DFT results

According to DFT (LDA), AlGa<sub>4</sub>In<sub>2</sub>ScAs<sub>8</sub> (Pm) has a V/N of 24.2 A^3/atom. According to DFT (PBEsol), the ruthenium tantalum vanadium oxide Ru<sub>2</sub>TaVO<sub>8</sub> (Imm2) has a V/N of 10.4 A^3/atom. At the PET-MAD-S 1.6 (machine-learned potential) level, Ra<sub>2</sub>ZnBi<sub>2</sub> intermetallic (Ibam) shows a V/N of 40.4 A^3/atom. At the DFT (PBEsol) level, the cesium magnesium potassium telluride CsMgKTe<sub>2</sub> (C2/m) shows a V/N of 42.4 A^3/atom. According to DFT (PBEsol), Cs4Co2Se3SF2 (Cm) has a V/N of 22.8 A^3/atom. According to r2SCAN+D3(BJ), TiHfSSe<sub>3</sub> (C2/m) has a V/N of 22.9 A^3/atom. Experimentally, BaSnO3 (Pm-3m) has a volume of 13.87 Å³/atom (diffraction). According to vdW-DF3-opt1, cubic barium stannate (Pm-3m) has a V/N of 14.2 A^3/atom. According to DFT (r2SCAN), PdTi2Ge2 (P4/mbm) has a V/N of 15.7 A^3/atom. At the DFT (r2SCAN) level, EuMgBi<sub>2</sub> intermetallic (Fmmm) shows a V/N of 30.8 A^3/atom. At the DFT (r2SCAN) level, SnSi<sub>2</sub>N<sub>4</sub> (Pm) shows a V/N of 12.2 A^3/atom. According to DFT (r2SCAN), MoPt<sub>5</sub> intermetallic (P-62m) has a V/N of 15.3 A^3/atom. According to PET-OMat-S (machine-learned potential), the nickel indium carbide Ni<sub>6</sub>In<sub>2</sub>C (Fm-3m) has a V/N of 12.1 A^3/atom. According to r2SCAN+SOC, YbGa<sub>2</sub>Al<sub>2</sub> intermetallic (I4/mmm) has a V/N of 18.9 A^3/atom. At the PET-OMAD-S (machine-learned potential) level, SnGe<sub>4</sub>S<sub>3</sub>Te<sub>2</sub> (R3m) shows a V/N of 22.9 A^3/atom. According to DFT (r2SCAN), Rh<sub>7</sub>In<sub>3</sub> intermetallic (C2/m) has a V/N of 15.4 A^3/atom. According to PET-MAD-S 1.6 (machine-learned potential), Al<sub>2</sub>In<sub>3</sub>AsSb<sub>4</sub> (I-4m2) has a V/N of 31.1 A^3/atom.